Cu3Sc2GaO6 (P63/mcm) by r2SCAN+U -> volume 12 Å³/atom
orthorhombic Sc2S3 (Cmc21, no. 36) by HSEsol, of the electrons alone, at long wavelengths -> birefringence 0.110, refractive index 2.572
rhombohedral TaW3O14N (R-3m, no. 166) by r2SCAN+U -> shear modulus 101 GPa, Young's modulus 243 GPa
monoclinic Ba2ZrO6Te (Cm, no. 8) by an independent-particle absorption spectrum (r2SCAN, shifted to HSE06's gap) -> calculated height of the onset of absorption above the band gap 0.30 eV, birefringence at 589 nm 0.093, refractive index at 589 nm 2.21
orthorhombic TiAl2BeO6 (Pnma, no. 62) by r2SCAN+U -> formation energy -3.3 eV/atom
monoclinic PrNa2AsSeS3 (P21, no. 4) by r2SCAN+rVV10 -> density 3.76 g/cm³, energy above competing phases 48 meV/atom
chalcopyrite SnMgSb2, temperature: 300 by Boltzmann equation in r2SCAN+rVV10 -> mean lattice thermal conductivity at 300 K by the Boltzmann equation in r2SCAN 7.95 W/(m K), lattice thermal conductivity in its worst direction at 300 K by the Boltzmann equation in r2SCAN 7.90 W/(m K), ratio of the best direction's lattice thermal conductivity to the worst's at 300 K by the Boltzmann equation in r2SCAN 1.02, mean width of the phonons, as a share of their frequency, at 300 K by the Boltzmann equation in r2SCAN 0.93 %, share of the lattice thermal conductivity that is tunnelling between modes at 300 K by the Boltzmann equation in r2SCAN 0.96 %
GdCuO2 (R-3m) by HSE06 hybrid DFT -> birefringence at 193 nm on HSE06's bands 0.434, refractive index at 193 nm on HSE06's bands 1.82
Mg4Te3S (P3m1) by r2SCAN+rVV10 -> formation energy -1.1 eV/atom
rhombohedral Bi2Te3 by r2SCAN+rVV10 -> lattice thermal conductivity in its best direction at 300 K by the Boltzmann equation in r2SCAN 2.20 W/(m K)
tetragonal Ga2SiAs (P-4m2, no. 115) by r2SCAN meta-GGA -> bulk modulus 68 GPa
Hf3P4 (I-43d), (611) surface by r2SCAN meta-GGA -> surface energy 1.1 J/m2
B2 MgAg (Pm-3m) by r2SCAN meta-GGA -> phonon-limited resistivity at 300 K along the best direction in r2SCAN 3.74 μΩ cm, ratio of the highest to the lowest resistivity by direction in r2SCAN 1.00, phonon-limited resistivity at 77 K by Ziman's formula in r2SCAN 0.72 μΩ cm, rise of the phonon-limited resistivity with temperature at 300 K 0.353 % per K, Drude lifetime of the electrons at 300 K in r2SCAN 17.6 fs, plasma energy in r2SCAN 8.62 eV
trigonal AgThLiAs2 (P3m1, no. 156) by r2SCAN meta-GGA -> shear modulus 39 GPa, Young's modulus 100 GPa
TiNb4MoSn2 (P-4m2) by r2SCAN meta-GGA -> resistivity at 300 K of a square wire 8 nm wide in r2SCAN 175.0 μΩ cm
cubic ScB12 (Fm-3m, no. 225) by r2SCAN meta-GGA -> bulk modulus 224 GPa
cubic RuZrSe (F-43m, no. 216) by G0W0 from r2SCAN, with spin-orbit coupling where it matters, averaged at 300 K, over all directions -> mean electron mass by G0W0 0.18 mₑ
hexagonal MoZrGe (P-62m, no. 189) by r2SCAN meta-GGA -> magnetic moment 0.3 μB/atom
rhombohedral Ir15Bi12Sb5S16 (R3, no. 146) by HSE06 hybrid DFT -> calculated band gap 0.9 eV
monoclinic Hg3O2 (Cc, no. 9) by r2SCAN+D4 -> formation energy -0.3 eV/atom
hexagonal SiC (P63, no. 173) by HSE06 hybrid DFT -> volume 10 Å³/atom [experiment: SiC (R3m): volume 10.33 Å³/atom (diffraction)]
tetragonal Al2ZnGeN4 (I-42m, no. 121) by r2SCAN meta-GGA -> electronic permittivity by r2SCAN 4.86
monoclinic Ag2LiSbO4 (P2/m, no. 10), temperature: 300, grain: 50 by r2SCAN meta-GGA -> lattice thermal conductivity in its best direction at 300 K by the Boltzmann equation in r2SCAN 12.10 W/(m K), mean lattice thermal conductivity with one isotope of each element at 300 K by the Boltzmann equation in r2SCAN 7.28 W/(m K), share of the heat-carrying phonons' scattering that is by four-phonon collisions at 300 K by the Boltzmann equation in r2SCAN 20.6 %, free path beyond which half of the heat is carried at 300 K by the Boltzmann equation in r2SCAN 28.6 nm, lattice thermal conductivity along a at 300 K by the Boltzmann equation in r2SCAN 3.09 W/(m K), lattice thermal conductivity along b at 300 K by the Boltzmann equation in r2SCAN 6.52 W/(m K)
MgNiO2 (R-3m), temperature: 300, grain: 20, mass of: Mg, mass: 58.7 by Boltzmann equation in r2SCAN+U, with Mg's mass set to 58.7 (remark: without scattering by spins) -> lattice thermal conductivity along b at 300 K by the Boltzmann equation in r2SCAN+U, with one element's mass changed 25.16 W/(m K), lattice thermal conductivity along c at 300 K by the Boltzmann equation in r2SCAN+U, with one element's mass changed 26.50 W/(m K), mean lattice thermal conductivity in grains of 20 nm at 300 K by the Boltzmann equation in r2SCAN+U, with one element's mass changed 8.28 W/(m K)
RaAu (Cmcm) by r2SCAN meta-GGA -> bulk modulus 30 GPa
cubic CoTiLiGe (F-43m, no. 216) by r2SCAN+rVV10 -> formation energy -0.5 eV/atom
LaAl2Si2 (P-3m1) by DFT (PBEsol) -> magnetic moment 0.0 μB/atom
monoclinic InSiSe3 (C2/m, no. 12) by r2SCAN+rVV10 -> formation energy -0.5 eV/atom
monoclinic ScYSiO5 (C2/c, no. 15) by HSE06 hybrid DFT -> formation energy -3.5 eV/atom
orthorhombic KHI2 (Pmn21, no. 31) by r2SCANh -> volume 39 Å³/atom
Ba2CuO3 (C2/m) by r2SCAN+U -> formation energy -2.2 eV/atom
Sc2Hf5N8 (I4/mmm) by DFT (PBEsol) -> formation energy -1.9 eV/atom